crystal & symmetry & case & functional & remark & result & measured \\
\hline
Mg2CdO3 & #63 & - & PET-OMat-S (machine-learned potential) & - & orientation-averaged phonon thermal conductivity at 300 K 4.330 W m⁻¹ K⁻¹; directionally averaged lattice thermal conductivity at 300 K without isotope scattering 4.357 W m⁻¹ K⁻¹ & - \\
Y2Pt6B & #225 & lattice fixed to that of Y2Ni6B & PBEsol & - & electronic DOS in a window of about ±0.2 eV centered on the Fermi energy 0.656 states/eV per atom & - \\
SrCdOSe & P63mc & - & PBEsol+D3 & - & hole eff. mass (directional harmonic avg.) 0.369 m₀ & - \\
ScPt7 & #225 & - & HSE06 & - & electronic DOS in a window of about ±0.2 eV centered on the Fermi energy 0.765 states/eV per atom; shear modulus (VRH average) 61.46 GPa; Hill-averaged Young's modulus 169.9 GPa; C11 301.8 GPa; C12 211.2 GPa; C44 75.40 GPa & - \\
CuHg2AlTe4 & #121 & - & HSE06 & - & calculated lowest direct bandgap 0.968 eV; hole eff. mass (directional harmonic avg.) 0.165 m₀ & - \\
AuB & #164 & - & HSE06 & - & electronic DOS in a window of about ±0.2 eV centered on the Fermi energy 0.286 states/eV per atom; avg. Fermi velocity vF 10.05 10⁵ m/s & - \\
InAsS & #11 & under uniaxial strain of +1.6% in the [100] direction & LDA & without LO-TO splitting & maximum zone-center phonon frequency (no LO-TO splitting) 283 cm^-1 & - \\
Cu2ZnSiSSe3 & #8 & - & r²SCAN-L & - & formation energy -0.48 eV per atom & - \\
MgAgAs-type TiPtGe & - & under uniaxial strain of +2% in the [001] direction & PET-OMat-S (machine-learned potential) & without LO-TO splitting & maximum zone-center phonon frequency (no LO-TO splitting) 234 cm^-1 & - \\
Y3LiNiCuAl3 & #174 & - & PET-OMat-S (machine-learned potential) & - & C44 44.48 GPa; Poisson's ratio (Hill) 0.312; longitudinal sound velocity vl (polycrystalline) 4.824 km/s; isotropic aggregate VS 2.521 km/s; θD^el 311.9 K & - \\
Cu5ZnAl2 & #65 & - & r²SCAN & - & electronic DOS in a window of about ±0.2 eV centered on the Fermi energy 0.199 states/eV per atom & - \\
TiReSeTe3 & P3m1 & - & SOGGA & doubtful: it includes the strain energy of another functional's geometry & formation energy -0.25 eV per atom & - \\
MgGa2Se4 (magnesium gallium selenide) & #121 & lattice fixed to that of MgAl2Se4 & r²SCAN+D3(BJ) & - & calculated energy gap 1.70 eV & unstrained MgGa2Se4 (defect chalcopyrite-like, tetragonal, I-4): band gap 2.96 eV (powder, 300 K, UV-Vis-NIR diffuse reflectance) \\
CdRhF6 & R-3 & - & SCAN+rVV10 & - & magnetization M 0.12 μB/atom & - \\
Co2AgSi2 & #127 & - & LDA & - & electronic DOS in a window of about ±0.2 eV centered on the Fermi energy 0.320 states/eV per atom & - \\
Sc3TiAu4 & P4/mmm & - & PBEsol & - & C13 110.7 GPa; C33 156.2 GPa; C44 55.99 GPa; maximum local spin moment 0.657 μB; Poisson's ratio (Hill) 0.357; longitudinal sound velocity vl (polycrystalline) 4.015 km/s & - \\
PbAgO2 & #123 & - & r²SCAN & - & formation energy -0.60 eV per atom & - \\
InGa2P2As & Imm2 & - & PBEsol & - & K0 73 GPa & - \\
Rb3GaF6 & P-1 & - & r²SCAN & - & ⟨ε∞⟩ 2.046; polarization-averaged long-wavelength refractive index 1.430 & - \\
CaSrICl3 & #160 & - & LDA & - & calculated lowest direct bandgap 3.988 eV & - \\
Cs2MnI5Br & #107 & - & PBEsol & - & lowest ω_opt(Γ) (< 0 if imaginary) 25.93 cm^-1 & - \\
ScAgPdIn & F-43m & - & LDA (VWN) & - & electronic DOS in a window of about ±0.2 eV centered on the Fermi energy 0.564 states/eV per atom; avg. Fermi velocity vF 5.212 10⁵ m/s & - \\
V2RhSi2 & #127 & - & PET-OMat-S (machine-learned potential) & - & formation energy -0.55 eV per atom & - \\
In5SnSb3Te & #1 & - & optB86b-vdW & - & calculated energy gap 0.00 eV & - \\